Calculated properties

## K6PdI4 (R-3c, no. 167)
r2SCAN+rVV10 results
atomic volume: 41.5 Å^3/atom

## SbAsO4 (P2_1/m, no. 11)
r2SCAN+D4 results
atomic volume: 14.8 Å^3/atom
lab value: volume 14.65 Å³/atom (diffraction)

## Zr3Ta6PbSnC7 (P3m1)
DFT-r2SCAN results
atomic volume: 14.4 Å^3/atom

## Sr5CaCu12Si6Se24 (C2)
DFT (LDA) results
atomic volume: 21.7 Å^3/atom

## Cu16InB15S32 (P-4)
DFT-r2SCAN results
atomic volume: 14.5 Å^3/atom

## Cd(NH3)4C2O4 (P-1)
r2SCAN+rVV10 results
atomic volume: 8.8 Å^3/atom

## K2PdS (Cmme, no. 67)
DFT-HSE06 results
atomic volume: 29.2 Å^3/atom

## MgCrO4 (P3_121, no. 152)
DFT-r2SCAN results
atomic volume: 16.2 Å^3/atom
lab value: MgCrO4 (Cmcm): volume 11.78 Å³/atom (diffraction)

## Mg4Bi3 (P-3m1)
r2SCAN+rVV10 results
atomic volume: 28.8 Å^3/atom

## Hf8W4C11 (P63/mmc), no spin
DFT-r2SCAN results
atomic volume: 12.0 Å^3/atom

## RbKBaSiTe4 (I222, no. 23)
r2SCAN+rVV10 results
atomic volume: 37.0 Å^3/atom

## Mn3Si (I4mm, no. 107)
DFT-r2SCAN results
atomic volume: 12.6 Å^3/atom
lab value: Mn3Si (Fm-3m): volume 11.71 Å³/atom (diffraction)

## antiferrodistortive SrTiO3
DFT-r2SCAN results
atomic volume: 11.9 Å^3/atom
lab value: volume 11.84 Å³/atom (diffraction)

## HfTaNbC3 (C2/m, no. 12)
DFT-r2SCAN results
atomic volume: 11.6 Å^3/atom

## MgSc2NbN4 (Cmmm)
DFT-r2SCAN results
atomic volume: 10.9 Å^3/atom

## La3BiN (Pm-3m, no. 221)
r2SCAN+rVV10 results
atomic volume: 26.4 Å^3/atom

## Tl2Ba5Mn5(SO4)12 (P2)
r2SCAN+U results
atomic volume: 14.4 Å^3/atom

## KScF4 (Cmcm, no. 63)
DFT-r2SCAN results
atomic volume: 16.8 Å^3/atom
lab value: KScF4 (C2/m): volume 16.71 Å³/atom (293 K, diffraction)

## Ga16Al15Ge2As31 (R3m, no. 160)
r2SCANh results
atomic volume: 22.8 Å^3/atom

## pyrochlore Lu2V2O7
DFT-r2SCAN results
atomic volume: 11.0 Å^3/atom

## Li2Pt8Cu5 (P2/m, no. 10)
DFT-r2SCAN results
atomic volume: 13.7 Å^3/atom

## CsSmS2 (P6_3/mmc, no. 194)
r2SCAN+rVV10 results
atomic volume: 29.9 Å^3/atom

## In4Al5Sb9 (I-4m2, no. 119)
r2SCAN+rVV10 results
atomic volume: 31.5 Å^3/atom

## Hf5InB8Bi (P3m1, no. 156)
DFT-r2SCAN results
atomic volume: 13.0 Å^3/atom

## ordered Mg0.25Zn0.75Se (P-43m, no. 215)
r2SCANh results
atomic volume: 23.6 Å^3/atom

## Y3InAs2Te2 (P6_3/mmc, no. 194)
DFT-r2SCAN results
atomic volume: 28.7 Å^3/atom

## 2H-NbS2 (P63/mmc)
DFT-r2SCAN results
atomic volume: 20.5 Å^3/atom

## Ca2PN3 (Cmce, no. 64)
DFT-r2SCAN results
atomic volume: 12.5 Å^3/atom

## YCoSi (P4/nmm, no. 129)
DFT-r2SCAN results
atomic volume: 17.3 Å^3/atom

## Li7TaO6 (P-1, no. 2)
r2SCAN+rVV10 results
atomic volume: 8.9 Å^3/atom

## Sr2CoMnSi2O10 (P-1, no. 2)
DFT-r2SCAN results
atomic volume: 11.6 Å^3/atom

## Sr3IrO6 (Ia-3)
r2SCAN+rVV10 results
atomic volume: 15.7 Å^3/atom